Benchmark for Ti6Sn5 (Immm)

Volume: calculated: DFT-r2SCAN 19.55 Å³/atom | lab: 20.18 Å³/atom (diffraction)